DFT results

* spinel MgGa2O4 (Fd-3m): DFT (LDA) volume 10.3 Å³/atom
* HfNbSn (I4/mmm): SevenNet-0 (machine-learned potential) volume 21.5 Å³/atom
* orthorhombic TiMoAl$_{2}$ (Imm2, no. 44): r²SCAN+SOC volume 15.5 Å³/atom
* monoclinic La$_{2}$Cu$_{2}$Al$_{3}$Ga$_{3}$ (C2, no. 5): r²SCAN+D3(BJ)-ATM+SOC volume 19.0 Å³/atom
* orthorhombic vanadium monoselenide (VSe) (Pnma, no. 62): DFT-r2SCAN volume 15.9 Å³/atom; vs experimental value: VSe (P63/mmc): volume = 16.59 Å³/atom (diffraction)
* monoclinic Pb$_{4}$AsI$_{5}$ (C2/m, no. 12): DFT (LDA) volume 36.1 Å³/atom
* β-magnesium silver antimonide: r²SCAN+D3(BJ) volume 21.6 Å³/atom; vs experimental value: MgAgSb (I-4c2): volume = 22.27 Å³/atom (diffraction)
* tetragonal cesium hydrogen sulfide (CsHS) (I4/m, no. 87): DFT-HSE06 volume 26.9 Å³/atom
* orthorhombic LaScZrPt$_{2}$ (F222, no. 22): DFT-r2SCAN volume 23.1 Å³/atom
* tetragonal Ca$_{4}$GeSe$_{5}$ (I4, no. 79): DFT-PBEsol volume 24.8 Å³/atom
* monoclinic Y$_{3}$BiTe$_{2}$ (C2/m, no. 12): PET-OMAD-S (machine-learned potential) volume 28.6 Å³/atom
* orthorhombic Ba$_{5}$S$_{4}$Te (Immm, no. 71): DFT-HSE06 volume 35.0 Å³/atom
* orthorhombic YSc$_{3}$Sb$_{3}$Te (Amm2, no. 38): DFT-r2SCAN volume 26.6 Å³/atom
* tetragonal InAl$_{4}$P$_{5}$ (I$\bar{4}$, no. 82): DFT-PBEsol volume 21.3 Å³/atom
* triclinic Rb$_{2}$AlInAs$_{2}$O (P1, no. 1): DFT-r2SCAN volume 26.0 Å³/atom
* rhombohedral V$_{3}$Cr$_{2}$Al$_{2}$ (R$\bar{3}$m, no. 166): DFT-PBEsol volume 13.0 Å³/atom
* Cu4Ge2Te3Se3 (P1): DFT-PBEsol volume 23.6 Å³/atom
* orthorhombic Sc$_{3}$Hf$_{2}$ZrIr$_{6}$ (Cmmm, no. 65): HSE03 volume 17.1 Å³/atom
* Li2UTe3 (C2/m): PET-OMat-S+D3(BJ) (machine-learned potential) volume 26.2 Å³/atom
* tetragonal Au$_{5}$Cu$_{4}$ (I4/mmm, no. 139): DFT-PBEsol volume 14.6 Å³/atom
* orthorhombic HfTiTe$_{4}$ (Imma, no. 74): DFT-PBEsol volume 27.9 Å³/atom
* tetragonal ScHfPd$_{6}$ (P4/mmm, no. 123): MACE-MPA-0 (machine-learned potential) volume 16.3 Å³/atom
* monoclinic PtCo$_{2}$NiGe$_{4}$ (Pm, no. 6): DFT-PBEsol volume 13.7 Å³/atom
* triclinic Pd$_{2}$Au$_{4}$InSn$_{7}$ (P1, no. 1): DFT-PBEsol volume 22.5 Å³/atom